Calculated properties

Formula; Symmetry; System; Functional; Remark; E_vac − E_CBM [eV]; expt.
Zn3S2Se; No. 156; (11-20) surface plane, slab thickness = 7.7 Å; PBEsol+D3(BJ); -; 3.72; -
Ga2AlBAs4; No. 8; (010) surface plane, slab thickness = 5.7 Å; r2SCAN; -; 5.07; -
Ca2AsH; No. 129; (100) surface plane, slab thickness = 10.9 Å; LDA; -; 2.23; -
LiBa2RuO6; No. 225; (110) surface plane, slab thickness = 11.3 Å; HSE06; doubtful; 5.69; -
In4GaAs3Sb2; No. 8; (010) surface plane, slab thickness = 6.6 Å; r2SCAN; -; 4.43; -
Te2As2Se; -; scandium incorporated on the tellurium sublattice in a sheet, on 1 of 24 sublattice sites; HISS; doubtful; 5.04; -
Al2Si2O7; C2/m; (010) surface, 12.2 Å film; PBEsol; -; 2.96; -
HfNAt; No. 59; two-dimensional (2D) nanosheet, N = 2 layers; r2SCAN+rVV10; -; 3.72; -
Ga5P2As2Sb; No. 5; (100) surface plane, slab thickness = 13.4 Å; LDA; -; 4.07; -
alpha-stannous selenide; No. 62; two-dimensional (2D) nanosheet, 1 monolayer; LDA; -; 3.73; SnSe (orthorhombic (GeS-type, Pnma)): electron affinity 4.03 eV ((100) face, photoemission plus optical absorption)
Sb2STe2; No. 6; two-dimensional (2D) nanosheet, 1 monolayer; LDA; doubtful; 4.81; -
SrBiO3; -; (11-20) film, about 12 Å thick (on the ordered crystal's own axes), with Se for the outermost O; MS-B86bl; -; 5.07; -